Compound & Space group & Case & measured & Theory & Remark & Cell volume per atom [Å3/atom] \\
\hline
NbTe$_2$ & P6$_3$/mmc, No. 194 & - & NbTe2 (C2/m): volume 26.20 Å³/atom (diffraction) & optB88-vdW & - & 28.3 \\
Ta$_3$Mo$_5$ & Im-3m, No. 229 & - & - & DFT (r2SCAN) & - & 16.4 \\
TaTiGe2Si2 & C2/m & - & - & r²SCAN+SOC & - & 15.2 \\
AgAuGe$_2$Se$_2$S$_4$ & Cm, No. 8 & - & - & rVV10 & - & 24.2 \\
LaPtAu2 & I4/mmm & - & - & DFT (LDA) & - & 19.6 \\
AgAu$_2$PS$_4$ & I-42m, No. 121 & - & - & PET-OMat-S+D3(BJ) (machine-learned potential) & - & 20.7 \\
MnP-type NiSi & Pnma, No. 62 & (001) plane strained biaxially by +1.5% & unstrained NiSi (Pnma): volume 12.15 Å³/atom (diffraction) & HSE12s & doubtful: it relaxed to a cell whose proportions differ from the given one's by over 8% & 11.9 \\
Cu$_2$SnO$_2$ & C2/c, No. 15 & - & - & HISS & - & 14.1 \\
CuAlSn$_2$O$_6$ & R3, No. 146 & at 4 gigapascals & - & SevenNet-0 (machine-learned potential) & - & 11.0 \\
BiPS$_2$I$_2$ & Pm, No. 6 & - & - & r²SCAN+D3(BJ) & - & 31.6 \\
ordered Cd$_{0.8}$Hg$_{0.2}$S$_{0.2}$Te$_{0.8}$ & R3m, No. 160 & - & - & N12 & - & 32.7 \\
SrCu$_2$SiSe$_4$ & I-42m, No. 121 & - & - & MACE-MPA-0 (machine-learned potential) & - & 22.9 \\
wurtzite CdSe & P63mc & -1.5% uniaxial strain along [11-20] & unstrained CdSe (P63mc): volume 28.05 Å³/atom (diffraction) & MACE-MPA-0 (machine-learned potential) & - & 30.1 \\
Nb$_3$Mo$_2$ & I4/mmm, No. 139 & - & - & HSE12+SOC & - & 16.7 \\
Hf$_2$InC & R-3m, No. 166 & - & - & r²SCAN+rVV10 & - & 17.4 \\
PbCd$_3$S$_4$ & Cm, No. 8 & (100) plane strained biaxially by +1% & - & hybrid DFT (HSE06) & - & 26.9 \\
Sr5CdO6 & C2/m & - & - & DFT (PBEsol) & - & 16.1 \\
SrAg$_2$Al$_3$ & P6/mmm, No. 191 & - & - & DFT (LDA) & - & 19.2 \\
Hf$_2$SnSb$_3$ & P-4m2, No. 115 & (100) plane strained biaxially by +2.25% & - & hybrid DFT (HSE06) & - & 24.2 \\
TlCdFBr$_2$ & P2$_1$/m, No. 11 & (001) plane strained biaxially by -1% & - & rVV10 & - & 27.0 \\
Pb$_2$HgSn$_2$S$_5$ & R-3m, No. 166 & - & - & HISS & - & 24.3 \\
Li2CdSnS3Se & Cm & - & - & DFT (PBEsol) & - & 23.0 \\
Ag3AsSe4 & P-43m & - & - & DFT (PBEsol) & - & 25.3 \\
BaSr & Pm-3m & - & - & DFT (r2SCAN) & - & 60.9 \\
ScNb2Ru3 & P4/mmm & - & - & PET-OMat-S (machine-learned potential) & - & 16.3 \\
CsLiTeBr5Cl & P1 & - & - & DFT (PBEsol) & - & 36.8 \\
ordered TiS$_{0.5}$Se$_{1.25}$Te$_{0.25}$ & P3m1, No. 156 & - & - & rVV10 & - & 22.4 \\
HfNi5Al4 & P4/mmm & - & - & optB88-vdW & - & 12.8 \\
TeBr$_3$ & Cm, No. 8 & at 1.5 gigapascals & - & rVV10 & - & 31.4 \\
Ti$_2$VMoN$_2$ & Imm2, No. 44 & - & - & hybrid DFT (HSE06) & - & 11.7 \\
ordered Ba$_2$Si$_{0.5}$Ge$_{0.5}$O$_2$Se$_2$ & Pm, No. 6 & - & - & MACE-MPA-0 (machine-learned potential) & - & 24.4 \\
Al$_6$WO$_{12}$ & R-3, No. 148 & - & - & MACE-MPA-0 (machine-learned potential) & - & 9.3 \\